Computed values

- CoPd4In (Cmmm): r2SCAN meta-GGA magnetic moment 0.42 μB/atom
- alpha-Cu₂BaSe₂, -1.5% (001) biaxial strain: CHGNet 0.3.0 (machine-learned potential) volume 22.4 Å³/atom [measured: unstrained Cu2BaSe2 (Pnma): volume = 21.75 Å³/atom (diffraction)]
- Nb3Au (Pm-3n): r2SCAN meta-GGA theoretical band gap 0.00 eV [measured: band gap = 0 eV (A15, a metal, no gap)]
- Pb₂CaO₅ (P1̄): HSE06 hybrid DFT electron effective mass 0.30 m_e
- Zn₃CaO₄ (Cm), ordered, space group P1, 46% unlike pairs: r²SCAN+rVV10 (remark: doubtful: it includes the strain energy of another functional's geometry) energy relative to the Cm order -24.42 meV/atom
- CdPtF6 (P-31c): HSE06 hybrid DFT theoretical band gap 4.43 eV
- zirconium oxide, 2D form: HSE06 hybrid DFT theoretical band gap 6.13 eV
- Pd₂Fe₃Rh₂Ir (Fmmm): DFT-LDA magnetic moment 1.26 μB/atom
- Rb2InH5 (P4/mmm): DFT (PBEsol) volume 18.9 Å³/atom
- SnZnZr₄C₂ (P6̄m2): r2SCAN meta-GGA volume 17.6 Å³/atom
- CsMg2Cd2As3 (P4mm): PET-MAD-S 1.6+D3(BJ) (machine-learned potential) volume 26.7 Å³/atom
- Fe4Co2PdNi3 (Amm2): DFT (PBEsol) formation energy 0.00 eV/atom
- PdPtFeMn (Imm2): DFT (PBEsol) formation energy -0.10 eV/atom
- Sc₄C₃P (R3̄m): r2SCAN meta-GGA bulk modulus 135 GPa
- Sc3Hf2ZrRu3Ir3 (Imm2): HSE06 hybrid DFT theoretical band gap 0.00 eV
- silicon(IV) selenide (P3̄m1): PBEsol+D3(BJ) volume 19.7 Å³/atom [measured: SiSe2 (Ibam): volume = 28.28 Å³/atom (diffraction)]
- C₁₆H₂₄B₂P₂ (P1̄), under 2 GPa: r²SCAN+D3(BJ) hole mass (harmonic mean over directions) 1.578 m_e
- BiLiBa (P6₃/mmc): PBEsol+D3 (remark: doubtful: it includes the strain energy of another functional's geometry) formation energy -0.89 eV/atom
- Ge₂ZnO₃ (P2₁/m): rev-vdW-DF2 volume 14.9 Å³/atom
- GaCoB₂O₆ (R3̄), FM: DFT (PBEsol) largest spin moment on one atom 2.940 μB
- Y2MnCo3 (R-3m): PET-OMat-S (machine-learned potential) (remark: without LO-TO splitting) highest zone-center phonon 252 cm-1
- C18H12N4 (P-1), +1.5% biaxial strain in the (001) plane: rVV10 (remark: doubtful) hole mass (harmonic mean over directions) 0.801 m_e
- Cu₂FeSc₈ (C2/m): r2SCAN meta-GGA density of states within about 0.4 eV of the Fermi level 0.690 states/eV per atom
- β-bismuth trioxide, under uniaxial strain of +1% in the [110] direction, other dimensions fixed: r2SCAN meta-GGA energy relative to the unstrained cell 0.204 meV/atom, uniaxial stress, positive in tension 0.708 GPa
- TiGaInScO₆ (R3): DFT-LDA (remark: doubtful: it includes the strain energy of another functional's geometry) formation energy -2.76 eV/atom
- SnCoCuSe₄ (Imma): r2SCAN meta-GGA elastic Debye temperature 302.8 K
- Ba₆SiGeO₂ (I4̄2m), uniaxial strain ∥ [110]: -3%: HSE06 hybrid DFT theoretical smallest direct gap 0.228 eV
- BaPdZn3 (Pm-3m): r2SCAN meta-GGA bulk modulus 60 GPa
- CuScAlSe2Te2 (C2): r2SCAN meta-GGA volume 28.0 Å³/atom
- BiNiBa₄O₈ (Cmmm): MACE-MPA-0 (machine-learned potential) volume 17.0 Å³/atom
- manganese aluminum (Pm3̄m), uniaxial strain ∥ [111]: +0.75%: DFT (PBEsol) magnetic moment 0.93 μB/atom
- Ag₁₀AuPt (Cm): r2SCAN meta-GGA lattice constant a 5.749 Å, lattice constant b 9.495 Å, lattice constant c 7.663 Å, density 11.89 g/cm³, mean distance to the nearest neighbour 2.867 Å, β of the conventional cell 100.7 °